Calculations on P$_{O}$ (site 2 of 3) in orthorhombic NaH$_{2}$AlCO$_{5}$ (Imma) (1 in 20) with HSE06@PBE yield a calculated widest gap near the Fermi level of 2.617 eV, a calculated gap between filled and empty levels of 1.710 eV, a net spin moment of the cell of 1 μB and a largest spin moment on one atom of 0.290 μB.
Calculations on rhombohedral NaMoSO (11$\bar{2}$0) (R3m) (6.1 Å film) with DFT (PBEsol) (remark: doubtful: the cells may differ in a second way, such as a distortion that only some of them made, so their differences needn't come from the stated change) yield a surface energy of 0.40 J/m2.
When bulk BaCr2As2 (ThCr2Si2 type tetragonal, I4/mmm) is measured, the band gap is 0 eV (metallic, no gap). Calculations on the (101) surface of BaCr2As2 (I4/mmm) (11.8 Å film) with DFT (PBEsol) (remark: not the ground state) yield a calculated band gap of 0.00 eV.
Calculations on a neutral Al vacancy (site 2 of 2) in Sc3InAl2N6 (P3m1) (48-atom cell, from the pure elements) with r2SCAN meta-GGA yield a defect formation energy of 7.52 eV.
With PET-OMat-S (machine-learned potential), we obtain for ZnSnBi2 (R3m) a volume of 36.2 Å³/atom.
With DFT (PBE), we obtain for the (010) surface of Ta2O5 (Cmmm) (6.5 Å film) (remark: doubtful: it includes the strain energy of another functional's geometry) a surface energy of 0.65 J/m2.
With MACE-MPA-0 (machine-learned potential), we obtain for orthorhombic Cs$_{3}$CuAu$_{2}$Zr$_{3}$N$_{6}$ (C222) a volume of 21.7 Å³/atom.
With SevenNet-l3i5 (machine-learned potential), we obtain for monoclinic YLuGe$_{2}$O$_{7}$ (C2) an energy of formation of -2.63 eV/atom.
With DFT-LDA, we obtain for tetragonal Ag$_{2}$Sb$_{2}$TeSe$_{3}$ (I4/mmm) (remark: doubtful: it includes the strain energy of another functional's geometry) an energy of mixing from AgSbTe2 and AgSbSe2 in the P4/mmm structure of -2.146 meV/atom.
Calculations on tetragonal CeO$_{2}$ (100) (I4$_{1}$/amd) (4.2 Å film) with DFT-LDA yield a mean distance to the nearest neighbour of 2.116 Å, a distance between the film's outermost nuclei of 2.167 Å and a shortest distance between two atoms of 2.066 Å.
Calculations on Pb3 S1 Se1 Te1 (I4mm) with DFT (PBEsol) yield a volume of 29.4 Å³/atom.
Experimentally, PbTe (Fm-3m) has a band gap of 0.3 eV (approximate). With r2SCAN meta-GGA, we obtain for rock-salt PbTe (Fm-3m) a calculated widest gap near the Fermi level of 1.092 eV and a calculated gap between filled and empty levels of 1.092 eV.
Calculations on rhombohedral SnHfO$_{3}$ (R$\bar{3}$) with r2SCAN meta-GGA (remark: doubtful: it includes the strain energy of another functional's geometry) yield an energy of formation of -2.81 eV/atom.
With SCAN, we obtain for cubic NbO (Pm$\bar{3}$m) a density of states within about 0.4 eV of the Fermi level of 0.352 states/eV per atom.
With r2SCAN meta-GGA, we obtain for monoclinic Y$_{3}$LuO$_{6}$ (Cm) a density of 6.705 g/cm³, a mean distance to the nearest neighbour of 2.243 Å, a lattice constant a of 13.23 Å, a lattice constant b of 3.636 Å, a lattice constant c of 6.289 Å and a β of the conventional cell of 118.3 °.
With DFT (PBEsol), we obtain for orthorhombic CoNiSi$_{4}$ (Pmmn) a volume of 12.6 Å³/atom.
Calculations on NiIrSi2 (Pmn21) with r2SCAN meta-GGA yield a lattice constant a of 3.449 Å, a lattice constant b of 5.230 Å, a lattice constant c of 5.889 Å, a density of 9.601 g/cm³, a mean distance to the nearest neighbour of 2.351 Å and a shortest distance between two atoms of 2.345 Å.
With SCAN, we obtain for trigonal Cd$_{2}$PCl (11$\bar{2}$0) (P3m1) (6.4 Å film) an electron affinity of 4.16 eV.
Calculations on tetragonal ZrSn$_{3}$O$_{8}$ (I$\bar{4}$2m) with MACE-MPA-0+D3(BJ) (machine-learned potential) yield a highest zone-centre vibration of the computed cell of 709.8 cm⁻¹.
Calculations on the (100) surface of RbCuTe (P4/nmm) (4.7 Å film) with DFT (PBE) yield a mean distance to the nearest neighbour of 2.796 Å, a distance between the film's outermost nuclei of 3.165 Å and a shortest distance between two atoms of 2.592 Å.
When Ni2B (I4/mcm) is measured, the formation enthalpy is -63.8 kJ/mol (tetragonal, 298 K). Calculations on tetragonal Ni$_{2}$B (I4/mcm) with DFT (PBE) yield an energy of formation of -0.30 eV/atom.
With DFT (PBEsol), we obtain for neutral La$_{Ta}$ (site 1 of 2) in monoclinic LaLuTa$_{2}$O$_{8}$ (C2) (24-atom cell) a mean outward shift of the defect site's first shell of neighbours of 0.382 Å and a largest shift of a host atom of 0.533 Å.
With HSE06@PBE, we obtain for hexagonal InGaSe$_{2}$ (P$\bar{6}$m2) a calculated widest gap near the Fermi level of 1.060 eV and a calculated gap between filled and empty levels of 1.060 eV.
With DFT (PBE), we obtain for Pb substituting for Ga in ScGaN2 (R-3m) (1 in 7) a lattice constant a of 3.191 Å, a lattice constant c of 15.21 Å, a mean distance from the doped site to its 6 nearest neighbours of 2.375 Å and a change in volume per atom of 4.969 %.
Calculations on cubic MnCo (Pm$\bar{3}$m) with DFT-LDA yield a net moment of 1.97 μB/atom.
With DFT (PBEsol), we obtain for InGaAlN3 (P3m1) a calculated widest gap near the Fermi level of 0.509 eV and a calculated gap between filled and empty levels of 0.509 eV.
With r2SCAN meta-GGA, we obtain for orthorhombic Mg$_{2}$ZnO$_{3}$ (001) (Immm) (18.2 Å film) an electron affinity of 2.55 eV.
In experiments on bulk BAs (cubic (zinc blende), F-43m), the band gap is 1.82 eV (single crystal, 300 K, UV-visible absorption). With GLLB-SC, we obtain for an isolated sheet of trigonal BAs (P3m1) (4 layers) a calculated band gap of 1.05 eV.
With DFT (PBEsol), we obtain for monoclinic PdCdO$_{3}$ (010) (Cc) (14.2 Å film) a work function of 6.21 eV.
Experiment gives AlN (P63mc) an ionisation energy of 9.5 eV (air-exposed epitaxial film, unchanged after sputter and anneal, synchrotron ARUPS). Calculations on wurtzite AlN (11$\bar{2}$0) (P6$_{3}$mc) (4.7 Å film) with DFT (PBEsol) yield an ionization energy of 5.43 eV.
With DFT (PBEsol), we obtain for ThCr2Si2-type LaIr$_{2}$Si$_{2}$ (100) (8.3 Å film) a work function of 4.11 eV.
Calculations on hexagonal NbSi$_{2}$ with DFT (PBE) yield a density of states within about 0.2 eV of the Fermi level of 0.381 states/eV per atom.